Simulation summary

Formula	Symmetry	System	experimental value	Functional	Theoretical E_g (direct) [eV]
H1 Na1 P1 Rb1	P3m1, no. 156	-	-	r2SCAN	1.716
ordered In0.5Ga0.25Al0.25As	Cm, no. 8	-	-	GW (G0W0 from HSE06)	1.139
Be2SSe	I-42d	at 15 GPa	-	mTASK	3.945
zirconium monosilicide (ZrSi)	F-43m, no. 216	-	-	HSE06	0.447
ordered In0.5Al0.5P	P3m1, no. 156	uniaxial [0001] strain of -0.75%	In0.5Al0.5P (alloy, F-43m): smallest direct gap = 2.61 eV (film, 6e+17 carriers per cm³, p-type cladding layer in laser structure, photoreflectance)	QSGW	2.774
Ge1 Hf1 O8 Ti2	Pmmm, no. 47	-	-	CAM-B3LYP	6.068
Ag3 Na1 Se4 Zr1	P-43m, no. 215	-	-	RS-DDH+SOC	2.966
Ca1 Te5 Zn4	I-4m2, no. 119	-	-	SCAN	1.527
Al2 As3 Ga1	I-4m2, no. 119	uniaxial [001] strain of +2%	-	GLLB-SC	2.151
Ba2 La1 O6 Ta1	R-3, no. 148	+2.4% axial strain along [1-100] at fixed cross-section	-	mBJ	4.930
Cd3 Se7 Zn4	R3m, no. 160	-	-	LDA	0.555
Ag1 I6 Li1 Pb2	R3, no. 146	under 2 GPa	-	DSH	3.636
α-cristobalite SiO2	P41212	-1% biaxial strain in the (110) plane	unstrained SiO2 (P42/mnm): optical gap = 8.75 eV (single crystal, 290 K, optical absorption threshold)	DD-r²SCANH	10.52
germanium disulphide (GeS2)	I-42d, no. 122	(001)-plane biaxial strain: -1.5%	-	PBEsol	2.506
kesterite-type copper zinc tin sulphide	-	-	-	GW (G0W0 from r²SCAN)	0.853
Mg4 Se2 Sn1 Te3	R3m, no. 160	(0001)-plane biaxial strain: +1%	-	HSE06	1.462
K1 Na2 P1	Fm-3m, no. 225	-	-	MN15	2.714
Al1 B1 P1 Sb1	P3m1, no. 156	(0001)-plane biaxial strain: +2%	-	SCAN0	2.310
Ca1 O6 Sb2 Sn1	R3, no. 146	-	-	HSEsol	4.317
dilanthanum triselenide (La2Se3)	C2/c, no. 15	-	La2Se3 (I-43d): band gap = 2.3 eV	GW (G0W0 from r²SCAN)	3.154
ordered LiCaBr0.5Cl2.5	P1, no. 1	-	-	r²SCAN+rVV10	6.057
B3 P2 Sb1	Imm2, no. 44	-	-	HSE06	1.439
Au1 Cl1 Li2	Fm-3m, no. 225	-	-	EV93	1.159
MgCdO2	I-42d	-	-	TASK	2.622